DFT results

zircon TbVO$_{4}$
functional: PBE+D3
energy of formation: -3.06 eV/atom

cubic BP
functional: HSEsol
calculated least direct gap: 4.34 eV
experiment: BP (F-43m): smallest direct gap 4.25 eV (film, photo- and electroreflectance)

NaCl-type LaSe
functional: GGA-PBEsol
lattice constant a: 6.020 Å
experiment: a = 6.066 Å (NaCl type)

ZnAl$_{2}$O$_{4}$ spinel in Fd$\bar{3}$m, at the r2SCAN geometry
functional: G₀W₀@HSE06
calculated least direct gap: 7.60 eV

green phase BaYb$_{2}$CuO$_{5}$
functional: HSE06+D3
energy of formation: -2.80 eV/atom

CaCl2-type CaBr$_{2}$ in Pnnm
functional: revPBE
volume: 36.3 Å³/atom
experiment: volume 32.74 Å³/atom (diffraction)

Ba(N$_{3}$)$_{2}$ in P2$_{1}$/m
functional: PBE+D3
static permittivity: 7.5
experiment: static permittivity 7.7

cubic BAs
functional: r2SCAN+D4
static permittivity: 9.3